Calculated properties

We ran DFT-PBE on ZrCr$_6$Si$_6$ (P6/mmm, #191) and found that its lattice parameter a is 4.930 Å and its length of lattice vector c is 8.062 Å.

When cubic strontium titanate (Pm$\bar{3}$m, #221) (+1% (001) biaxial strain) is calculated with DFT-PBE, the mean atomic volume is 12 Å³/atom. Experimentally, unstrained SrTiO3 (Pm-3m) has a volume of 11.91 Å³/atom (diffraction).

When ScAlN$_2$ (C2/m, #12) (-1% axial strain in the [001] direction) is calculated with DFT-PBEsol, the low-frequency dielectric constant is 39.

When Zn$_4$Se$_3$S (P$\bar{4}$3m, #215) is calculated with DFT-PBE, the theoretical lowest direct bandgap is 1.522 eV.

When Ge$_2$AlTaO$_6$ (P4/mmm, #123) is calculated with DFT-PBEsol, the calculated density is 6.529 g/cm^3, the avg. NN distance r$_{NN}$ is 2.011 Å, the lattice parameter a is 3.861 Å, the length of lattice vector c is 7.661 Å and the mean distance d$_{avg}$ of the 4 nearest atoms from the Ge site is 2.462 Å.

When alpha-quartz silica (-4.5% (0001) biaxial strain) is calculated with Tersoff (force field), the elastic strain energy is 18.67 meV per atom and the direction-averaged in-plane stress σ$_{ip}$ (positive for tension) is -4.840 GPa.

We ran r²SCAN+D3(BJ) on LiAlO$_2$ (lithium aluminate) (I4/mmm, #139) (at 8 GPa) and found that its theoretical lowest direct bandgap is 3.648 eV.

When Ge$_2$ZrTiO$_6$ (I4mm, #107) is calculated with DFT-PBE, the calculated density is 4.492 g/cm^3, the avg. NN distance r$_{NN}$ is 1.961 Å, the lattice parameter a is 5.438 Å and the mean distance d$_{avg}$ of the 4 nearest atoms from the Ge site is 2.242 Å.

We ran DFT-PBE on AgAlTe$_2$ (silver aluminum telluride) (Pm, #6) (remark: doubtful: the average over energy may be far from the value at the Fermi level itself, and can even change the other way) and found that its near-Fermi-level density of states (DOS, window half-width ≈ 0.4 eV) is 0.459 states/eV per atom.

When rutile manganese(II) fluoride is calculated with PET-OMat-S (machine-learned potential), the mean atomic volume is 14 Å³/atom. When MnF2 (P42/mnm) is measured, the volume is 13.11 Å³/atom (diffraction).

We ran DFT-PBE on Li2TaOsO6 (R3) (-1.2% biaxial strain in the (0001) plane) and found that its lattice parameter a is 5.108 Å, its length of lattice vector c is 13.86 Å, its calculated density is 7.651 g/cm^3, its avg. NN distance r$_{NN}$ is 1.965 Å, its shortest Li nearest-neighbour distance is 1.991 Å and its longest Li–neighbour distance in the first coordination sphere is 1.993 Å.

We ran B3PW91 on CuAu-ordered CuInTe2 (P-4m2) and found that its theoretical band gap is 0.7 eV. When CuInTe2 (I-42d) is measured, the band gap is 1.06 eV.

When Cr$_6$BPb$_5$C (Amm2, #38) is calculated with DFT-PBE, the lattice parameter a is 5.541 Å, the lattice constant b is 12.04 Å and the length of lattice vector c is 6.938 Å.

When CaCo$_2$O$_4$ (Pnma, #62) (-0.5% axial strain in the [100] direction) is calculated with DFT-PBEsol, the theoretical lowest direct bandgap is 0.391 eV.

When GeSiO$_4$ (Fmmm, #69) (at 16 GPa) is calculated with DFT (r2SCAN), the orientationally averaged effective hole mass (harmonic average) is 1.805 m_e.

When Hf$_3$C$_2$N (C2/m, #12) (+0.75% (010) biaxial strain) is calculated with DFT-PBEsol, the mean atomic volume is 12 Å³/atom.

We ran r²SCAN+rVV10 on H$_4$FeNiO$_4$ (P2/m, #10) and found that its net magnetic moment μ is 0.6 μB per atom.

When monoclinic zirconia is calculated with vdW-DF-cx (remark: doubtful), the orientationally averaged effective hole mass (harmonic average) is 2.529 m_e.

When PbSi$_7$C$_4$Ge$_4$ (P3m1, #156) (at 5 GPa) is calculated with DFT-PBEsol, the volume strain ε$_V$ is -5.808 %.

When Sn4S3Se5 (Cm) (-3% biaxial strain in the (010) plane) is calculated with DFT (LDA), the elastic strain energy is 12.31 meV per atom and the direction-averaged in-plane stress σ$_{ip}$ (positive for tension) is -2.885 GPa.

We ran DFT-PBEsol on Co$_4$GeSi$_3$ (R3, #146) (+0.5% axial strain in the [0001] direction) (remark: without LO-TO splitting) and found that its maximum zone-center phonon frequency (no LO-TO splitting) is 427 1/cm.

When ZrPtS$_4$ (P2/m, #10) (under uniaxial strain of +2% in the [010] direction, other dimensions fixed) is calculated with DFT (LDA), the theoretical band gap is 0.4 eV.

When NiCoO2 (R-3m) is calculated with DFT-PBEsol (remark: doubtful), the near-Fermi-level density of states (DOS, window half-width ≈ 0.2 eV) is 0.444 states/eV per atom.

When In$_5$Ga$_3$Se$_5$S$_3$ (Pm, #6) (+3% (001) biaxial strain) is calculated with PBE+D3, the mean atomic volume is 28 Å³/atom.